Calculated properties

According to PBEsol, monoclinic InVO4 in C2/m has a volume of 13.8 Å³ per atom. Experiment gives InVO4 (Cmcm) a volume of 13.53 Å³/atom (diffraction).

According to r2SCAN, the (001) surface of TaSiAs in P4/nmm, #129 has a work function of 5.21 eV.

According to r2SCAN, Co₁₁AuGa₂₄ in I4/mmm, #139 has a formation energy of -0.16 eV per atom.

At the HSE06 level, ordered Rb₀.₅K₀.₅Te in P6̄2m, #189 shows a calculated band gap of 1.17 eV.

According to r2SCAN, the (0001) surface of VAl5 in P6322 has a surface energy of 1.36 J/m².

At the r2SCAN level, the (210) surface of Hf₂MoSi₂ in P4/mbm, #127 shows a work function of 4.28 eV.

At the r2SCAN level, Sr₂GeN₂ in P4₂/mbc, #135 shows a bulk modulus of 69 GPa.

According to r2SCAN+rVV10, LaSbS₃ in P2₁/c, #14 has a formation energy of -1.39 eV per atom.

According to PBEsol, the (211) surface of Ga2AsSe in P4/mmm has a surface energy of 0.54 J/m².

According to HSEsol, Ca₃In₂O₆ in Pmc2₁, #26 has a formation energy of -2.46 eV per atom.

At the r2SCAN level, La₂InN in P6₃/mmc, #194 (remark: the magnetic order is undecided) shows a net magnetic moment of 0.22 μB per atom.

At the r2SCAN+rVV10 level, CsErCdTe₃ in Cmcm, #63 shows a bulk modulus of 23 GPa.

According to r2SCAN, Ne63Tl in Fm-3m (remark: the magnetic order is undecided) has a largest atomic moment of 0.35 μB, a magnetisation of 0.01 T and a size of the spin polarisation at Fermi level of 100 %.

According to r2SCAN, the neutral Se vacancy (VSe) in SbAsSe₃ in P2₁/c, #14 (Se-rich) has a formation energy of 0.98 eV.

According to r2SCAN, the (112) surface of ordered Hf₀.₂Zr₀.₈C in I4/mmm, #139 has a surface energy of 2.14 J/m².

At the r2SCAN level, the (001) surface of VNiB in Pnma (no spin) shows a surface energy of 3.62 J/m².

At the RPBE level, BaPtAuSn2 in P4/nmm (remark: −1.38 eV on another face) shows an adsorption energy of S by RPBE of -1.11 eV.

At the r2SCAN+U level, Ca24Co5TiO36 in P-3 shows a volume of 12.2 Å³ per atom.

At the r2SCAN level, Zr30AlSn18Si5 in R-3m shows a net magnetic moment of 0.00 μB per atom.

According to revTPSS, ScTi₂Al₅ in I4/mmm, #139 has a calculated band gap of 0.00 eV.

At the the study of doping limits (r2SCAN, against HSE06's band edges) level, SmVO4 in I41/a shows a n-type doping limit below the conduction-band bottom of -0.30 eV and a p-type doping limit above the valence-band top of 1.28 eV.

At the r2SCAN level, Pt₂Ag₃ in R3̄m, #166 shows a bulk modulus of 165 GPa.

At the r2SCAN level, the (101̄0) surface of C14 Laves phase TiFe₂ in P6₃/mmc, #194 shows an adsorption energy of O by r2SCAN of -3.077 eV.

According to HSE06, BiScO₄ in Cmmm, #65 has a calculated band gap of 1.93 eV.

At the r2SCAN+rVV10 level, Ag₁₃Zn₂ in P1̄, #2 shows a calculated band gap of 0.00 eV.

According to r2SCAN, Mg₂ZnBN₃ in P6₃/mmc, #194 has a volume of 12.1 Å³ per atom.

At the r2SCAN level, the (30-1) surface of Cd2Si2As3P in C2 shows a surface energy of 0.69 J/m².

At the an optimally tuned hybrid (PBE-based) level, Cd₄BeSe₅ in I4̄, #82 shows a tuned share of exact exchange at short range of 33.7 % and a spread of the Wannier function that it's tuned on of 2.90 Å².

According to r2SCAN, LaRhGe in P4/nmm, #129 has a calculated band gap of 0.00 eV.

At the r2SCAN level, CaGa₂P₂ in P6₃/mmc, #194 shows a volume of 20.9 Å³ per atom.

According to r2SCAN, ScIr2O6 in P21/m has a calculated least direct gap of 0.21 eV.

According to derived from HSE06, and from the study of self-trapping (r2SCAN, with the carrier's self-interaction removed), with any spin-orbit correction, CaAl₂O₄ in P2₁, #4 has a calculated band gap, with any spin-orbit shift, less the depth of the self-trapped hole's level of 3.45 eV.